Computed values

formula	symmetry	system	functional	remark	result	lab value
HfO4Pb2	P42/mbc	-	r2SCAN+rVV10	-	calculated band gap 2.6 eV	-
Al3BGaP5	R3m	-	HSE06	-	mean electron effective mass 0.23 m_e	-
Ca3GeS4	Pmm2	-	r2SCAN	-	hole mass (harmonic mean over directions) 0.678 m_e	-
Mg4OSe3	P-43m	-	PBEsol	-	volume 22 Å³/atom	-
Ge2HfO8Zr	I-4m2	-	HSE06	-	calculated smallest direct gap 6.305 eV	-
Al2As4Ga3P	R3m	-	HSE06	-	lattice constant a 3.987 Å; lattice constant c 48.85 Å; density 4.398 g/cm³; mean distance to the nearest neighbour 2.429 Å; shortest distance from Al to its first shell of neighbours 2.446 Å; longest distance from Al to its first shell of neighbours 2.461 Å	-
AgCdIrH6	F-43m	-	revTPSS	-	mean electron effective mass 0.58 m_e	-
B2 RuTi	Pm-3m	-3% axial strain in the [111] direction	r2SCAN	-	lowest optical phonon at the zone centre (negative if imaginary) 225.5 cm⁻¹	-
D03 AlFe3	-	-	MACE-MPA-0 (machine-learned potential)	-	lowest optical phonon at the zone centre (negative if imaginary) 192.8 cm⁻¹	-
ZnSiO3	C2/m	-	PBEsol	-	formation energy -2.2 eV/atom	ZnSiO3 (phase not stated): formation enthalpy -294.6 kcal/mol (298 K)
Pd	R-3m	-	SG4	-	resistivity times mean free path, ρλ (in the basal plane) 3.909 10⁻¹⁶ Ω m²; resistivity times mean free path, ρλ (along c) 7.371 10⁻¹⁶ Ω m²; energy relative to the fcc structure 19.25 meV/atom	-
In5N4P	R3m	-	SevenNet-l3i5 (machine-learned potential)	-	lowest optical phonon at the zone centre (negative if imaginary) 40.03 cm⁻¹	-
HfO4Sn2	P42/mbc	-	CHGNet 0.3.0 (machine-learned potential)	-	bulk modulus 34 GPa	-
HgTe5Zn4	R3m	+1.5% axial strain in the [1-100] direction	PBEsol	without LO-TO splitting	highest zone-center phonon frequency 194 cm-1	-
AlGaN5Sc3	P1	-	PET-MAD-S 1.6 (machine-learned potential)	-	formation energy -1.5 eV/atom	-
Na2ThP2	P-3m1	+4.5% uniaxial strain along [0001]	r2SCAN	-	energy relative to the unstrained cell 7.367 meV/atom; uniaxial stress, positive in tension 1.976 GPa	-
W3Si2Ge4	C2	-	r2SCAN	-	volume 14 Å³/atom	-
chalcopyrite AgGaSe2	-	-	WC	-	calculated band gap 0.2 eV	band gap 1.83 eV (direct)
Co4Cs2SSe3	Amm2	-	GAM	-	net magnetic moment 1.0 μB/atom	-
CrHf2N	P-3m1	-	rMGGAC	-	net magnetic moment 0.0 μB/atom	-
Na4Se3S	P3m1	-	PBEsol	without LO-TO splitting	highest zone-center phonon frequency 338 cm-1	-
Al3C2GaO2	Fmm2	+0.8% axial strain in the [010] direction	r2SCAN	-	volume 11 Å³/atom	-
Bi3O4Br	P4/mmm	-	mTASK	-	calculated band gap 2.3 eV	-
BaFe2Sb2	I4/mmm	-	r2SCAN	not the ground state; doubtful: it relaxed to a cell whose proportions differ from the given one's by over 8%	density of states within about 0.2 eV of the Fermi level 0.579 states/eV per atom; spin polarisation near the Fermi level -17.88 %; largest spin moment on one atom 3.083 μB	-
Br2Cl2Cs2Zn	I4/mmm	-	LDA	-	elastic constant C33 46.53 GPa; elastic constant C44 2.27 GPa; Poisson's ratio (Hill average) 0.362; longitudinal speed of sound in a polycrystal 2.806 km/s; transverse speed of sound in a polycrystal 1.305 km/s; elastic Debye temperature 141.0 K	-
Ag2In2SeS3	C2	+1.5% biaxial strain in the (001) plane	r2SCAN	-	volume 26 Å³/atom	-
In6O12W	R-3	-	PBEsol	-	volume 12 Å³/atom	volume 12.19 Å³/atom (diffraction)
CuS2Sc	P3m1	-	r2SCAN	-	calculated band gap 1.1 eV	band gap 1.8 eV (optical absorption)
TaTiW2	F-43m	-	r2SCAN	-	density of states within about 0.2 eV of the Fermi level 1.090 states/eV per atom; mean Fermi velocity 5.287 10⁵ m/s; shear modulus (Hill average) 78.21 GPa; Young's modulus (Hill average) 210.9 GPa; elastic constant C11 339.6 GPa; elastic constant C12 178.0 GPa	-
CdF6Si	R-3	-	PBEsol	-	elastic constant C33 64.97 GPa; elastic constant C44 36.39 GPa; Poisson's ratio (Hill average) 0.137; longitudinal speed of sound in a polycrystal 3.480 km/s; transverse speed of sound in a polycrystal 2.257 km/s; elastic Debye temperature 315.9 K	-
Rh2CuTi3	Cmmm	-	HSE06	without LO-TO splitting	highest zone-center phonon frequency 277 cm-1	-
Ba4In5GaSi2	Imm2	-	PBEsol	-	formation energy -0.4 eV/atom	-